DFT results

formula	space group	method	result	measured
Sr4HfO6	R-3c	r2SCAN shifted to the HSE06 gap	refractive index at long wavelengths 1.88; electronic permittivity 3.55; refractive index at 589 nm 1.92; birefringence at long wavelengths 0.035; birefringence at 589 nm 0.038; Abbe number 39	-
Y3O4Cl	Cmcm	r2SCAN shifted to the HSE06 gap	refractive index at long wavelengths 1.86; electronic permittivity 3.47; refractive index at 589 nm 1.89; birefringence at long wavelengths 0.013; birefringence at 589 nm 0.015; Abbe number 45	-
CaSn(AsO4)2	C2/m	r2SCAN shifted to the HSE06 gap	refractive index at long wavelengths 1.75; electronic permittivity 3.07; refractive index at 589 nm 1.78; birefringence at long wavelengths 0.058; birefringence at 589 nm 0.059; Abbe number 46	-
BaGe4O9	P321	r2SCAN shifted to the HSE06 gap	refractive index at long wavelengths 1.76; electronic permittivity 3.10; refractive index at 589 nm 1.78; birefringence at long wavelengths 0.008; birefringence at 589 nm 0.008; Abbe number 52	refractive index 1.783 (at 589 nm, along c, polarizing microscope)
C32H30Cl4N4O4	P-1	r2SCAN+rVV10 shifted to the HSE06 gap	refractive index at long wavelengths 1.72; electronic permittivity 2.97; refractive index at 589 nm 1.76; birefringence at long wavelengths 0.168; birefringence at 589 nm 0.187; Abbe number 28	-
IrF3	C2/m	r2SCAN+rVV10 shifted to the HSE06 gap	refractive index at long wavelengths 1.77; electronic permittivity 3.12; refractive index at 589 nm 1.80; birefringence at long wavelengths 0.147; birefringence at 589 nm 0.168; Abbe number 32	-
C11H21AuCl4N2	Cmc2_1	r2SCAN+rVV10 shifted to the HSE06 gap	refractive index at long wavelengths 1.77; electronic permittivity 3.12; refractive index at 589 nm 1.84; birefringence at long wavelengths 0.120; birefringence at 589 nm 0.208; onset of direct absorption at 1 per μm 2.64 eV	-
AgVO3	P21/m	r2SCAN shifted to the HSE06 gap	refractive index at long wavelengths 2.23; electronic permittivity 4.99; refractive index at 589 nm 2.38; birefringence at long wavelengths 0.347; birefringence at 589 nm 0.464; Abbe number 9.4	-
Rb5Nb2S4Br9	Immm	r2SCAN+rVV10 shifted to the HSE06 gap	refractive index at long wavelengths 2.00; electronic permittivity 4.02; refractive index at 589 nm 2.09; birefringence at long wavelengths 0.090; birefringence at 589 nm 0.130; onset of direct absorption at 1 per μm 3.26 eV	-
In2TeO6	Pnnm	r2SCAN shifted to the HSE06 gap	refractive index at long wavelengths 1.88; electronic permittivity 3.54; refractive index at 589 nm 1.92; birefringence at long wavelengths 0.067; birefringence at 589 nm 0.067; Abbe number 33	-
Ca2CrO4	Pna2_1	r2SCAN+U shifted to the HSE06 gap	refractive index at long wavelengths 1.95; electronic permittivity 3.80; refractive index at 589 nm 2.00; birefringence at long wavelengths 0.015; birefringence at 589 nm 0.017; Abbe number 28	-
Cs2CuVCl6	P-3m1	r2SCAN+U+rVV10 shifted to the HSE06 gap	refractive index at long wavelengths 1.88; electronic permittivity 3.53; refractive index at 589 nm 1.74; birefringence at long wavelengths 0.155; birefringence at 589 nm 0.563; onset of direct absorption at 1 per μm 1.79 eV	-